Computed values

## orthorhombic ZnGeAsP in I2₁2₁2₁
PET-OMat-S (machine-learned potential) results
formation energy from the elements: -0.18 eV per atom

## tetragonal germanium dioxide(001) surface, 8.7 Å thick film
SCAN results
remark: doubtful: it includes the strain energy of another functional's geometry
surface energy γ: 2.36 J/m²

## BaSrTi2O6 in Fm-3m
GW (G0W0@PBE) results
theoretical band gap: 3.15 eV
lab value: Ba0.5Sr0.5TiO3 (alloy, Pm-3m): optical gap = 3.05 eV (film, spin-coated at 5500 rpm on Si(100), annealed 850 C, reflectance Tauc plot)

## monoclinic Cs₂Ag₄Cl₄IBr in Pm
PET-OMat-S+D3(BJ) (machine-learned potential) results
average volume per atom: 30.8 Å3/atom

## monoclinic In₂Sb₂Se₃Te₃ in Cm
PBE+D3(BJ) results
mean interlayer spacing ⟨d⟩: 9.562 angstrom

## Y3In2N5 in R-3m, Pb substituting for In, 1 in 6
LDA results
remark: doubtful: it includes the strain energy of another functional's geometry
energy of substitution: 2.12 eV

## trigonal InAl₂Sb₃(112̄0) surface in P3m1, 6.7 Å thick film
PBE results
electron affinity χ: 4.65 eV

## tetragonal CoPdGe(100) surface in P4/nmm, 7.1 Å thick film
optB88-vdW results
net spin moment: 0.25 μ_B/atom

## MnCo4Ni3 in P-4m2, Cu substituting for Ni (next to 8 Co, 2 Mn and 2 Ni), 16.7% Cu
PBE results
lattice constant a: 3.556 angstrom
length of lattice vector c: 7.064 angstrom
avg. dopant–NN distance (12 neighbors): 2.518 angstrom
ΔV/V (per-atom volumes): 0.529 %

## trigonal Ca₂MgNi₃H₉ in P3̄m1
LDA results
remark: doubtful: it includes the strain energy of another functional's geometry
ΔH_mix relative to CaNiH₃ (R3̄m) and MgNiH₃ (R3̄m): -0.680 meV/atom

## orthorhombic IrCo₂Ni(110) surface in Pmmm, 8.4 Å thick film
CHGNet 0.3.0 (machine-learned potential) results
remark: not the ground state
surface energy γ: 1.45 J/m²

## Cr3Si in Pm-3n, Ga substituting for Si, 1 in 8
PBE results
energy of substitution: 1.22 eV

## tetragonal MnFeNi₆ in P4/mmm
PBEsol results
net spin moment: 1.22 μ_B/atom

## tetragonal Cu₂CoSiS₄ in I4̄2m, neutral silicon antisite on the copper site, 32-atom supercell, referenced to the pure elements
PET-OMat-S (machine-learned potential) results
remark: not the ground state
energy of formation: 1.45 eV

## tetragonal ZrTaC₂ in P4/mmm
PW91 results
remark: doubtful: it includes the strain energy of another functional's geometry
ΔH_mix relative to TaC (Fm3̄m) and ZrC (Fm3̄m): -5.673 meV/atom

## monoclinic Na₃BiO₄ in P2/c, zirconium incorporated on the bismuth sublattice, sublattice concentration 1/4
HSE06 results
theoretical maximum gap around the Fermi energy: 2.361 eV
theoretical energy gap between occupied and unoccupied states: 1.430 eV
M_tot per cell: 1 μB
highest spin moment of any atom: 0.427 μB
lab value: undoped Na3BiO4 (monoclinic, P2/c): band gap = 2.61 eV (powder)